DFT results

PBEsol predicts that MgZn3O4 (Pm) (remark: without LO-TO splitting) has a highest zone-center phonon frequency of 543 cm⁻¹. rVV10 predicts that AlSeCl7 (P1) (at 6 GPa) (remark: without LO-TO splitting) has a highest zone-center phonon frequency of 547 cm⁻¹. PBEsol predicts that Mn2AlB2 MAB phase (+2% axial strain in the [100] direction) (remark: without LO-TO splitting) has a highest zone-center phonon frequency of 897 cm⁻¹. HSE06+D3 gives stibnite (Sb2S3) (remark: without LO-TO splitting) a highest zone-center phonon frequency of 361 cm⁻¹. r2SCAN predicts that rhombohedral ZnInPS (R3m) (constrained to the ZnGaPS lattice) (remark: without LO-TO splitting) has a highest zone-center phonon frequency of 408 cm⁻¹. HSEsol predicts that base-centered orthorhombic (BCO) NiTi (-1.5% biaxial (001) strain at constant perpendicular cell length) (remark: without LO-TO splitting) has a highest zone-center phonon frequency of 287 cm⁻¹. PBEsol predicts that hexagonal ZrTiSi (P-62m) (remark: without LO-TO splitting) has a highest zone-center phonon frequency of 430 cm⁻¹. CHGNet 0.3.0 (machine-learned potential) gives hexagonal LiSrP (P-6m2) ((11-20)-plane biaxial strain: -1.2%) (remark: without LO-TO splitting) a highest zone-center phonon frequency of 376 cm⁻¹. r2SCAN predicts that Mg3PBr3 (Pm) (on the lattice of Mg3PCl3) (remark: without LO-TO splitting) has a highest zone-center phonon frequency of 465 cm⁻¹. PET-OMat-S (machine-learned potential) predicts that rhombohedral LaAuGe2 (R-3m) (remark: without LO-TO splitting) has a highest zone-center phonon frequency of 176 cm⁻¹. r2SCAN predicts that lithium niobate-type MgTiO3 (+2% biaxial (10-10) strain at constant perpendicular cell length) (remark: without LO-TO splitting) has a highest zone-center phonon frequency of 776 cm⁻¹. Experiment gives unstrained MgTiO3 (R-3) a highest zone-centre phonon of 714 cm⁻¹ (powder, 293 K, Raman spectroscopy). r2SCAN gives tetragonal Pb4CdTeSe4 (I4/m) (remark: without LO-TO splitting) a highest zone-center phonon frequency of 134 cm⁻¹. HISS predicts that tetragonal HfAlC2 (P4/mmm) (remark: without LO-TO splitting) has a highest zone-center phonon frequency of 680 cm⁻¹. PBEsol gives Sr5Sb2OTe (P4/mmm) (remark: without LO-TO splitting) a highest zone-center phonon frequency of 318 cm⁻¹. rev-vdW-DF2 predicts that cubic Sc3TlC (Pm-3m) (remark: without LO-TO splitting) has a highest zone-center phonon frequency of 442 cm⁻¹. PET-MAD-S 1.6 (machine-learned potential) predicts that tetragonal BaCaF4 (I4_1/amd) (remark: without LO-TO splitting) has a highest zone-center phonon frequency of 356 cm⁻¹. r2SCAN+D4 gives tetragonal KCl2 (I4/mmm) (remark: without LO-TO splitting) a highest zone-center phonon frequency of 374 cm⁻¹. r2SCAN gives monoclinic Rb3GaP2O8 (C2/m) (remark: without LO-TO splitting) a highest zone-center phonon frequency of 1112 cm⁻¹. PET-OMat-S (machine-learned potential) predicts that FeGa (Pm-3m) (remark: without LO-TO splitting) has a highest zone-center phonon frequency of 251 cm⁻¹. SG4 gives tetragonal CaYIr2 (P4/mmm) (remark: without LO-TO splitting) a highest zone-center phonon frequency of 263 cm⁻¹. PET-OMat-S (machine-learned potential) predicts that tetragonal PdIr7Si4 (I-42m) (remark: without LO-TO splitting) has a highest zone-center phonon frequency of 371 cm⁻¹. PBEsol predicts that Y2Cu3Si (R-3m) (remark: without LO-TO splitting) has a highest zone-center phonon frequency of 264 cm⁻¹. PBEsol gives orthorhombic In2Al2As3P (Amm2) (remark: without LO-TO splitting) a highest zone-center phonon frequency of 386 cm⁻¹. PBEsol predicts that monoclinic ScY2AlN4 (P2/m) (remark: without LO-TO splitting) has a highest zone-center phonon frequency of 637 cm⁻¹.